orthorhombic Cd₅Hg₂S₆Se (space group Imm2, #44) | DFT-HSE06 | a: 4.197 Å | cell parameter along the b axis: 4.197 Å | cell parameter along the c axis: 41.50 Å | D_calc: 5.610 g/cm3 | ⟨d_NN⟩: 2.562 Å
monoclinic ZnSbO₂F (space group P2₁/m, #11) | DFT-HSE06 | theoretical band-gap energy: 4.06 eV
tetragonal La₅Ag (space group P4/mmm, #123) | PET-OMat-S (machine-learned potential) | frequency of the lowest Γ-point optical mode (negative values denote imaginary frequencies): 40.19 1/cm
monoclinic BaSrSc₂Se₆ (space group Cm, #8) | DFT-PBEsol | incompressibility: 30 GPa
monoclinic Cu₂ZnSiS₂Te₂ (space group C2, #5), (001) biaxial strain, ε = -1.5% | PET-MAD-S 1.6 (machine-learned potential) | average volume per atom: 21.5 Å3/atom
Mg6ZnS2Se5 (space group R3m) | DFT-HSE06 | average volume per atom: 24.8 Å3/atom
tetragonal CaPdAl₆ (space group P4/mmm, #123), (001) biaxial strain, ε = -1.6% | DFT-PBEsol | density of states within about 0.2 eV of the Fermi energy: 0.302 states/eV per atom | mean in-plane stress (negative in compression): -1.600 GPa
tetragonal germanium selenide (GeSe) (space group I4/mmm, #139), P = 2 GPa | DFT (LDA) | average volume per atom: 21.6 Å3/atom [measured: GeSe (Pnma) at ambient pressure: volume 22.57 Å³/atom (diffraction)]
monoclinic ZrTi₂S₂Se₄ (space group C2/m, #12) | BEEF-vdW | density of states within about 0.2 eV of the Fermi energy: 0.160 states/eV per atom
tetragonal Ti₂Hg (space group I4/mmm, #139) | HISS (remark: without LO-TO splitting) | ω_max(Γ): 290 1/cm
tetragonal AlLa₂ (space group P4/mmm, #123), lattice parameters set to MgLa₂ values | AM05 | density of states within about 0.2 eV of the Fermi energy: 1.122 states/eV per atom
monoclinic Cu₄ZnAl (space group C2/m, #12) | WC | density of states within about 0.2 eV of the Fermi energy: 0.272 states/eV per atom
orthorhombic ordered Si₀.₅Ge₀.₅ (space group Fmmm, #69), (001) biaxial strain, ε = -1.5% | DFT-PBEsol | average volume per atom: 22.1 Å3/atom
monoclinic scandium vanadate (ScVO₄) (space group P2/c, #13), P = 3 GPa | DFT-PBEsol | frequency of the lowest Γ-point optical mode (negative values denote imaginary frequencies): 124.3 1/cm | orientationally averaged electronic relative permittivity ε_r,∞: 6.769 | n_avg (long-wavelength limit, mean over directions): 2.602
trigonal Zr₂Cu₄ZnAl (space group P-3m1, #164) | DFT-PBEsol | frequency of the lowest Γ-point optical mode (negative values denote imaginary frequencies): 96.76 1/cm | phonon contribution to the basal-plane electrical resistivity at 300 K: 24.76 μΩ·cm | ρ_c (phonon-limited, 300 K): 59.29 μΩ·cm | EPC constant λ: 0.229 | electronic MFP λ_e (T = 300 K): 7.096 nm
trigonal Cs₂SrMnBr₆ (space group P-3m1, #164) | DFT-r2SCAN | net magnetization: 0.50 μB/atom
monoclinic Al₄HfZrN₄ (space group P2/m, #10) | rVV10 | incompressibility: 162 GPa
rhombohedral LaLu₄AgS₈ (space group R3m, #160) | WC (remark: doubtful: it includes the strain energy of another functional's geometry) | E_form: -1.80 eV/atom
tetragonal Rb₂MoOBr₅ (space group I4mm, #107) | DFT-HSE06 | D_calc: 3.764 g/cm3 | ⟨d_NN⟩: 2.638 Å | a: 7.612 Å | cell parameter along the c axis: 10.39 Å | average Rb-site bond length (12 nearest neighbors): 3.776 Å
tetragonal Ti₂Ni₃Al (space group P4/mmm, #123) | DFT-r2SCAN | average volume per atom: 12.9 Å3/atom
CrB-type YGe | r²SCAN+SOC | average volume per atom: 22.7 Å3/atom
monoclinic seleninyl fluoride (SeOF₂) (space group P2₁/m, #11), P = 4 GPa | rVV10 | average volume per atom: 13.4 Å3/atom [measured: SeOF2 (Pca21) at ambient pressure: volume 16.44 Å³/atom (diffraction)]
orthorhombic ordered Mg₀.₇₅Hg₀.₂₅S (space group Cmmm, #65) | PBEsol+D3 | frequency of the lowest Γ-point optical mode (negative values denote imaginary frequencies): 66.41 1/cm
rhombohedral Ta₂Ti₃Mn (space group R-3m, #166) | HSEsol (remark: without LO-TO splitting) | ω_max(Γ): 359 1/cm